First-principles data

PtZn in Pmmn, #59 by LDA -> volume 13.8 Å³ per atom [expt.: PtZn (P4/mmm): volume = 14.40 Å³/atom (diffraction)]
HfNb2Ti3C6 in C2/m, #12, substitutional chlorine on the carbon site (site 2 of 2), 1 in 18 by LDA -> density of states within about 0.4 eV of the Fermi level 0.290 states/eV per atom
Hg3ZnS4, thin film exposing the (010) face, about 8 Å thick (on the ordered crystal's own axes) by HSE -> electron affinity 4.33 eV
Hf8Al4CN3 in P-3m1, #164, neutral nitrogen vacancy defect (site 1 of 2), 48-atom cell by GGA-PBEsol -> density of states within about 0.4 eV of the Fermi level 0.408 states/eV per atom
Sr2Ag2Ge(010) slab in C2/c, #15, 11.9 Å film by SOGGA (remark: doubtful: it includes the strain energy of another functional's geometry) -> surface energy 0.77 J/m²
Zr2S3(010) slab in C2/m, #12, 10.7 Å film by BEEF-vdW -> density of states within about 0.2 eV of the Fermi level 0.500 states/eV per atom
In6AlN7 in R3m, Ge substituting for N (site 5 of 7), 3.57% Ge by vdW-DF-cx (remark: doubtful: the moment doesn't fit the electron count, so bands are partly filled on this k-mesh) -> net spin moment of the cell 0.556 μB, largest spin moment on one atom 0.182 μB
Cd5Hg3Se6Te2 in P1, neutral Te vacancy (next to 2 Cd and 2 Hg), 32-atom cell, from the pure elements by SevenNet-0 (machine-learned potential) -> defect formation energy 1.46 eV
FeAl2 in Fd-3m, #227 by r²SCAN -> density of states within about 0.4 eV of the Fermi level 0.602 states/eV per atom
Ge2N2O in Cm, Ir substituting for Ge, 1 in 12 by LDA -> net spin moment of the cell 1 μB, largest spin moment on one atom 0.512 μB
RaGa2Br6, free-standing 2D crystal by r²SCAN -> electron affinity 3.20 eV
TiAu2(101) slab in I4/mmm, #139, 15.8 Å film by SOGGA -> density of states within about 0.2 eV of the Fermi level 0.833 states/eV per atom, spin polarisation near the Fermi level 20.00 %, largest spin moment on one atom 0.364 μB
V5RhPt4(110) slab in P4/mmm, #123, 7.6 Å film by PET-OMAD-S (machine-learned potential) -> surface energy 2.86 J/m²
Ta3Sn in Pm-3n, Sb substituting for Ta, 1 in 24 by r²SCAN -> substitution energy 1.01 eV
LaTeSe2O(100) slab in P4/nmm, #129, 8.2 Å film by r²SCAN -> surface energy 0.64 J/m²
TiZnBi in I4/mmm, (100) surface, 12.5 Å film by HSE -> density of states within about 0.2 eV of the Fermi level 0.469 states/eV per atom
Ni2AuCu in I-4m2, #119 by GGA-PBEsol -> density of states within about 0.4 eV of the Fermi level 1.303 states/eV per atom, spin polarisation near the Fermi level -34.03 %, largest spin moment on one atom 0.335 μB
ScZr4In(010) slab in Cmmm, #65, 14.1 Å film by GGA-PBEsol -> calculated band gap 0.00 eV
SrScSn(100) slab in P4/nmm, #129, 11.9 Å film by WC -> density of states within about 0.2 eV of the Fermi level 1.456 states/eV per atom
BaY2O4 in Cmcm, #63, neutral oxygen vacancy defect (next to 3 Y), 28-atom cell by r²SCAN -> mean outward shift of the defect site's first shell of neighbours 0.052 Å, largest shift of a host atom 0.068 Å
TaWCr2 in P4/mmm, #123, neutral chromium vacancy defect, 32-atom cell, from the pure elements by GGA-PBEsol -> defect formation energy 2.76 eV
Rb2KRhCl6 in P-3m1, #164, substitutional sulfur on the chlorine site, 1 in 18 by N12 (remark: doubtful) -> calculated widest gap near the Fermi level 1.042 eV
ScTaGa in P4/nmm, #129 by LDA -> density of states within about 0.4 eV of the Fermi level 0.736 states/eV per atom
MnCuZn6 in P4/mmm, Fe substituting for Mn, 1 in 4 by MACE-MPA-0 (machine-learned potential) (remark: doubtful: it relaxed to a cell whose proportions differ from the given one's by over 8%) -> substitution energy 0.18 eV